| Crystal | Space group | System | Functional | Remark | Result | experimental value |
|---|---|---|---|---|---|---|
| 1T-TiSe2 | P-3m1 | - | AM05 | without LO-TO splitting | maximum zone-center phonon frequency (no LO-TO splitting) 297 cm^-1 | - |
| half-Heusler FeNbSb | - | - | r²SCAN0 | - | lattice parameter a 6.017 Å | a = 5.956 Å (300 K, powder XRD) |
| B6Na3O13V | P212121 | - | B3LYP | it relaxed far from the starting structure | volume 11 Å³/atom | volume = 10.77 Å³/atom (273 K, diffraction) |
| orthorhombic PdSe2 | Pbca | single point on the r2SCAN geometry | G₀W₀@r²SCAN | - | theoretical VBM–CBM gap 0.9 eV | band gap = 0.4 eV (distorted pyrite-type orthorhombic) |
| AlC2Ti3 | P63/mmc | - | r²SCAN+D4 | the same as without the splitting, since it is a metal in r²SCAN+D4 | NAC-corrected ω_max at Γ 677 cm^-1 | - |
| delta3-MoN | - | - | AM05 | - | total magnetic moment per atom 0.0 μB per atom | - |
| 312 MAX phase C2GeTi3 | - | - | LAK | - | total magnetic moment per atom 0.0 μB per atom | - |
| Bi2Cl8Hg3S2 | C2/m | structure from r2SCAN with the rVV10 vdW correction | PBE0 | - | theoretical VBM–CBM gap 4.7 eV | band gap = 3.26 eV (optical measurement) |